Calculated properties

Q: What does HSE06 give for TaCo2P2 (P-3m1) (remark: without LO-TO splitting)?
A: The highest-frequency Γ mode without LO–TO splitting is 439 cm^-1.

Task: estimate the PBEsol result for BaSe$_2$Te (Cc).
Answer: min. optical phonon freq. at Γ (imag. as negative) 28.69 cm^-1, mean high-frequency relative permittivity 9.098 and n$_∞$ (orientational average) 3.016

Task: estimate the PBEsol result for ordered In$_{0.6}$Ga$_{0.4}$As$_{0.8}$P$_{0.2}$ (R3m).
Answer: K$_0$ 62 GPa

Q: What does r2SCAN+D4 give for AcCsTeSe (R3m) (uniaxial strain ε = +1% along [11$\bar{2}$0])?
A: The calculated band gap E$_g$ is 2.4 eV.

Q: What does BEEF-vdW give for Bi$_3$Sb$_2$Te (P$\bar{3}$m1)?
A: The ΔE$_f$ is 0.0 eV atom⁻¹.

Experiment gives SiC (R3m) at ambient pressure a volume of 10.34 Å³/atom (diffraction).
Q: What does HSE06 give for SiC (Imm2) (at 5 GPa)?
A: The cell volume per atom is 11 Å³ per atom.

Task: estimate the r2SCAN result for Mg3CdTe4 (P-43m).
Answer: cell volume per atom 34 Å³ per atom

Q: What does LDA give for Cd2MgS2Te (Imm2) (remark: doubtful)?
A: The hole effective mass m$_h$* harmonically averaged over directions is 0.308 m_e.

When SrO (Fm-3m) is measured, the smallest direct gap is 5.79 eV (at X, at an unstated temperature, by optical measurements, on a single crystal).
Q: What does r2SCAN give for rock-salt strontium oxide (uniaxial strain ε = +1% along [110])?
A: The calculated lowest direct band-gap energy E$_{dir}$ is 3.828 eV.

Q: What does r2SCAN give for Ir$_2$HfSc$_2$ (P$\bar{3}$m1) (uniaxial strain ε = +0.75% along [11$\bar{2}$0]) (remark: without LO-TO splitting)?
A: The highest-frequency Γ mode without LO–TO splitting is 259 cm^-1.

Measurements on RbFeSe2 (C2/c) find an ordered moment of 2.66 μB (powder, for Fe, neutron diffraction).
Q: What does PBEsol give for RbFeSe2 (C2/c)?
A: The maximum site-projected spin moment is 2.743 μB.

Q: What does PBEsol give for InSrClBr$_2$ (P2$_1$/m)?
A: The G$_{VRH}$ is 6.73 GPa, the VRH Young's modulus is 17.33 GPa, the Voigt-Reuss-Hill Poisson ratio ν$_{VRH}$ is 0.288, the isotropic aggregate V$_P$ is 2.352 km/s and the transverse elastic wave velocity in the polycrystal is 1.284 km/s.

Q: What does PET-OMat-S (machine-learned potential) give for MnCoZn4 (P4/mmm) (-3% uniaxial strain along [100], other dimensions held)?
A: The energy difference ΔE with respect to the unstrained lattice is 6.093 meV atom⁻¹ and the uniaxial stress (+ tensile, − compressive) is -5.195 GPa.

Q: What does WC give for PbSb2SnO6 (R3)?
A: The calculated lowest direct band-gap energy E$_{dir}$ is 2.484 eV.

Q: What does PBEsol+SOC give for Re$_2$NbZr (P4/mmm) (under +2.25% shear between [100] and [001])?
A: The calculated band gap E$_g$ is 0.0 eV.

Q: What does r2SCAN give for Al2BiSbTe4 (No. 10)?
A: The mean bond length between the Sb site and its 6 nearest neighbours is 3.203 angstrom.

In experiments on unstrained LuTaO4 (M'-type fergusonite, P2/a, P2/c), the static permittivity is 16.2 (ceramic, 300 K, infrared reflectivity fit).
Q: What does PBEsol give for M-type lutetium tantalate (C2/c) (uniaxial strain ε = -1% along [001])?
A: The static dielectric constant is 20.

Q: What does r2SCAN give for Co2HfSi2 (I4/mmm)?
A: The unit cell dimension a is 3.699 angstrom, the unit cell dimension c is 9.548 angstrom, the density ρ is 8.960 g/cc and the average distance from each atom to its closest neighbor is 2.347 angstrom.

Task: estimate the r2SCAN result for NbTa2Mo5 (I4/mmm).
Answer: phonon resistivity ρ$_{ph}$ perpendicular to c at T = 300 K 4.662 μΩ·cm, phonon-limited electrical resistivity ρ$_c$ at 300 K 4.635 μΩ·cm, λ$_e$-ph 0.247 and electron mean free path at 300 K 18.18 nm

Task: estimate the HSE06 result for Zn$_5$MgO$_6$ (P$\bar{3}$m1) (uniaxial strain ε = -0.5% along [0001]).
Answer: calculated band gap E$_g$ 3.2 eV

Q: What does HSE06 give for KNbO3 (Amm2) (-2.4% biaxial strain in the (001) plane)?
A: The calculated lowest direct band-gap energy E$_{dir}$ is 4.466 eV.

Q: What does rev-vdW-DF2 give for Pb5Se4Te (Immm) (remark: doubtful)?
A: The conduction-band effective mass is 0.12 m_e.

Q: What does r2SCAN give for Mg3ZnO4 (Pm-3m) (-1% biaxial strain in the (001) plane)?
A: The directionally averaged lattice thermal conductivity κ$_L$ at 300 K is 28.22 W/m·K, the phonon thermal conductivity κ$_{ph}$ in the plane normal to c at 300 K is 29.33 W/m·K, the c-axis κ$_{lat}$ at 300 K is 26.00 W/m·K and the orientation-averaged phonon thermal conductivity at 300 K for isotopically pure material is 29.48 W/m·K.

Task: estimate the PBEsol result for Sn$_2$Sc$_2$La$_2$N (I4/mmm) (with the lattice vectors of La$_2$Sc$_2$Ge$_2$N).
Answer: phonon resistivity ρ$_{ph}$ perpendicular to c at T = 300 K 78.54 μΩ·cm, phonon-limited electrical resistivity ρ$_c$ at 300 K 68.77 μΩ·cm, λ$_e$-ph 0.277 and electron mean free path at 300 K 3.459 nm

Task: estimate the PET-OMAD-S (machine-learned potential) result for NbZr$_3$Hf$_2$N$_6$ (P$\bar{6}$m2).
Answer: ΔE$_f$ -1.8 eV atom⁻¹

Q: What does r2SCAN give for Sn$_2$OFBr (Cmme) (remark: without LO-TO splitting)?
A: The highest-frequency Γ mode without LO–TO splitting is 425 cm^-1.

Task: estimate the r2SCAN result for SrIn5Pd2 (Immm).
Answer: density of electronic states g(E) within roughly 0.4 eV on either side of the Fermi level 0.326 states/eV per atom and frequency of the highest optical mode at Γ in the computed cell 211.8 cm^-1

Task: estimate the r2SCAN-L result for MgAs2O6 (P-31m).
Answer: conduction-band effective mass 0.38 m_e

In the lab, InN (P63mc) shows a thermal conductivity of 120 W/(m K) (295 K).
Task: estimate the PBEsol result for cubic indium nitride.
Answer: directionally averaged lattice thermal conductivity κ$_L$ at 300 K 114.1 W/m·K and orientation-averaged phonon thermal conductivity at 300 K for isotopically pure material 115.5 W/m·K

Task: estimate the HSE06 result for AlSrSiO$_4$F (C2/c).
Answer: calculated band gap E$_g$ 7.0 eV

Q: What does LDA give for ordered PbS$_{0.5}$Te$_{0.5}$ (R$\bar{3}$m) (external pressure of 2 GPa)?
A: The min. optical phonon freq. at Γ (imag. as negative) is 65.34 cm^-1.

Task: estimate the r2SCAN result for Zn$_3$BeS$_4$ (R3m) (uniaxial ε_[1$\bar{1}$00] = +2.4%, ε$_⊥$ = 0).
Answer: static dielectric constant 9